Task: estimate the DFT-r2SCAN result for ordered BeS₀.₈Te₀.₂ (space group I-4m2, tetragonal).
Answer: E_form -1.0 eV atom⁻¹

Q: What does DFT-PBEsol give for WSn₃S₅Se₃ (space group Pm, monoclinic) (remark: doubtful: it includes the strain energy of another functional's geometry)?
A: The E_form is -0.3 eV atom⁻¹.

Q: What does HISS give for Zr3HfCN3 (space group P4mm)?
A: The calculated band gap Eg is 0.0 eV.

Task: estimate the rev-vdW-DF2 result for Hf₅TiS₆ (space group P-62m, hexagonal).
Answer: calculated band gap Eg 0.0 eV

Task: estimate the rVV10 result for HfSnS₄ (space group P-3m1, trigonal) (superlattice, 2/2 stacking) (remark: doubtful).
Answer: isotropic average of the lattice thermal conductivity tensor at 300 K 6.987 W/m·K, κ_lat ⊥ c at 300 K 9.933 W/m·K, phonon thermal conductivity along the c-axis at 300 K 1.094 W/m·K and directionally averaged lattice thermal conductivity at 300 K without isotope scattering 7.087 W/m·K

Task: estimate the MN12-SX result for TaMoRhPt (space group Pmmm, orthorhombic).
Answer: density of states within about 0.2 eV of the Fermi energy 0.313 states/eV per atom and mean carrier speed at the Fermi energy 9.233 10⁵ m/s

Q: What does DFT-PBEsol give for Ta₄InGeN₂ (space group P-6m2, hexagonal)?
A: The incompressibility is 206 GPa.

Task: estimate the DFT-r2SCAN result for Hf₂Bi (space group I4/mmm, tetragonal).
Answer: cell volume per atom 24 Å³/atom

Q: What does PET-MAD-S 1.6 (machine-learned potential) give for RbClF₆ (space group R-3m, rhombohedral)?
A: The lowest Γ-point phonon frequency excluding acoustic modes (imaginary reported as negative) is -48.98 cm-1.

Q: What does rVV10 give for Zr₂SiAsTe₂ (space group P-4m2, tetragonal) (keeping the Zr₂GeAsTe₂ lattice)?
A: The density of states within about 0.2 eV of the Fermi energy is 0.333 states/eV per atom.

Q: What does DFT-HSE06 give for Sc₂HfN₃ (space group Immm, orthorhombic)?
A: The incompressibility is 240 GPa.

Task: estimate the DFT-HSE06 result for HfTi₂Li₃ (space group P4/mmm, tetragonal).
Answer: magnetic moment per atom 0.4 μB/atom

Task: estimate the DFT-r2SCAN result for Sn3PbSi2 (space group Imm2) (+3.6% biaxial strain in the (100) plane, other dimensions held) (remark: without LO-TO splitting).
Answer: ω_max(Γ) 302 cm-1

Task: estimate the SCAN result for AuGeP (space group R3m, rhombohedral).
Answer: calculated direct band gap 1.358 eV

Q: What does DFT-HSE06 give for lithium arsenate (space group I-42m, tetragonal)?
A: The E_form is -2.0 eV atom⁻¹.
Experimentally, Li3AsO4 (orthorhombic, Pmn21) has a formation enthalpy of -1623.4 kJ/mol (298 K).

Task: estimate the DFT-PBEsol result for K₄H₂ClBr (space group P2/m, monoclinic) (+3% biaxial strain parallel to (001)).
Answer: E(ε) − E(0) 3.807 meV/atom and average in-plane stress (σxx + σyy)/2 (tensile > 0) 0.707 GPa

Q: What does rVV10+SOC give for Ga3AlP2Sb2 (space group Cmm2)?
A: The incompressibility is 56 GPa.

Task: estimate the MACE-MPA-0 (machine-learned potential) result for D022 VPd3 (space group I4/mmm) (+2% biaxial strain in the (001) plane).
Answer: cell volume per atom 15 Å³/atom
In the lab, unstrained VPd3 (I4/mmm) shows a volume of 14.34 Å³/atom (diffraction).

Task: estimate the PET-OMAD-S (machine-learned potential) result for Ta₂Nb₂VN₅ (space group P3m1, trigonal) (remark: without LO-TO splitting).
Answer: ω_max(Γ) 624 cm-1

Q: What does DFT-PBEsol give for Na₂SrSiO₄ (space group I-42m, tetragonal)?
A: The calculated band gap Eg is 3.8 eV.

Q: What does rVV10 give for ordered TaSnS₃.₅Se₀.₅ (space group P3m1, trigonal) (uniaxial [11-20] strain of -0.75%)?
A: The density of states within about 0.4 eV of the Fermi energy is 0.344 states/eV per atom, the E(ε) − E(0) is 0.425 meV/atom and the uniaxial stress (+ tensile, − compressive) is -0.884 GPa.

Q: What does DFT-r2SCAN give for Mg₃TiRh₄ (space group R-3m, rhombohedral)?
A: The density of states within about 0.2 eV of the Fermi energy is 0.392 states/eV per atom.

Task: estimate the DFT-HSE06 result for ordered Si₀.₅Ge₀.₁₂₅Sn₀.₃₇₅ (space group R3, rhombohedral).
Answer: calculated band gap Eg 0.0 eV

Task: estimate the r2SCAN+rVV10+SOC result for Hf₅BN₄ (space group I4/m, tetragonal) (at 6 gigapascals).
Answer: density of states within about 0.2 eV of the Fermi energy 0.237 states/eV per atom

Task: estimate the optB88-vdW result for VMoAs₂ (space group P-3m1, trigonal).
Answer: E_form -0.3 eV atom⁻¹

Task: estimate the TM result for B2 PdAl (space group Pm-3m) (+2.25% shear strain between [110] and [001]).
Answer: density of states within about 0.2 eV of the Fermi energy 0.319 states/eV per atom, mean carrier speed at the Fermi energy 10.23 10⁵ m/s, E(ε) − E(0) 2.188 meV/atom and shear stress 2.275 GPa

Q: What does DFT-r2SCAN give for Y₃AsBi₂ (space group P-3m1, trigonal)?
A: The density is 7.222 g/cm3, the mean nearest-neighbor separation is 3.046 angstrom, the unit-cell edge length a is 4.329 angstrom, the c lattice constant is 10.76 angstrom and the average distance from the As site to its 6 nearest neighbors is 2.966 angstrom.

Q: What does DFT-HSE06 give for ordered In₀.₂₅Ga₀.₂₅Al₀.₅P (space group Amm2, orthorhombic)?
A: The cell volume per atom is 22 Å³/atom.

Q: What does r2SCAN-L give for LaYV₂O₈ (space group I-4m2, tetragonal)?
A: The ΔE_mix vs. I41/amd LaVO₄ and I41/amd YVO₄ is 16.47 meV/atom.

Q: What does DFT-HSE06 give for ZnNbCu₄ (space group F-43m, cubic)?
A: The cell volume per atom is 13 Å³/atom.

Task: estimate the DFT-PBEsol result for WO3 (space group Pbcn) (+0.5% uniaxial strain along [100]).
Answer: E(ε) − E(0) -0.003 meV/atom and uniaxial stress (+ tensile, − compressive) 0.072 GPa

Q: What does HSE03 give for VRu2Zn (space group P4/mmm) (-0.5% uniaxial strain along [110])?
A: The density of states within about 0.2 eV of the Fermi energy is 0.523 states/eV per atom, the mean carrier speed at the Fermi energy is 4.349 10⁵ m/s, the E(ε) − E(0) is 0.308 meV/atom and the uniaxial stress (+ tensile, − compressive) is -1.565 GPa.